DFT results

When MoCrO3 in R-3c is calculated with PBEsol+SOC, the computed band gap is 0.0 eV.

We ran DFT-PBEsol on Cd2Nb5 in I4/mmm (lattice fixed to that of Nb5Au2) and found that its computed band gap is 0.0 eV.

We ran DFT-PBEsol on Hf3VMoC5 in Cm and found that its computed band gap is 0.0 eV.

We ran MN12-SX on NaCl-type GaN and found that its computed band gap is 2.1 eV. In the lab, GaN (hexagonal, P63mc) shows a band gap of 3.4 eV.

When IrCoTi8 in P21/m ([001], [100] shear strain component = +0.75%) is calculated with OFR2, the computed band gap is 0.0 eV.

We ran DFT-HSE06 on Mo5Ti in Cmmm (lattice fixed to that of HfMo5) and found that its computed band gap is 0.0 eV.

When ZnAu6La2 in P-3m1 is calculated with DFT-HSE06, the computed band gap is 0.0 eV.

When UPb in Pm-3m is calculated with DFT-HSE06, the computed band gap is 0.0 eV.

We ran PBEsol+D3 on gamma-GaSe in R3m (+2.4% uniaxial strain along [1-100]) and found that its computed band gap is 0.7 eV. Experiment gives unstrained GaSe (R3m) a band gap of 2.0 eV.

We ran DFT-HSE06 on γ-FeSi2 ([110], [001] shear strain component = +1.5%) and found that its computed band gap is 0.0 eV. Experiment gives unstrained FeSi2 (beta (orthorhombic), Cmce) a band gap of 0.81 eV (single crystal, 70 K, optical transmission).

When In6Rh4Sc3Hf3 in Amm2 is calculated with DFT-r2SCAN, the computed band gap is 0.0 eV.

When CsB3S5 in P1 (+3% [100] uniaxial strain) is calculated with r2SCAN+D3(BJ), the computed band gap is 2.8 eV.

When Sn2ZrS2Se4 in Cm (P = 4 GPa) is calculated with ωB97X, the computed band gap is 5.0 eV.

We ran DFT-HSE06 on WCa2SeO8 in P2/c and found that its computed band gap is 5.8 eV.

We ran GLLB-SC on InK4BrCl4 in Cm (biaxially strained by -1.2% in the (001) plane) and found that its computed band gap is 5.2 eV.

When MAX-phase InZr2N (biaxially strained by -0.8% in the (0001) plane) is calculated with DFT-HSE06, the computed band gap is 0.0 eV.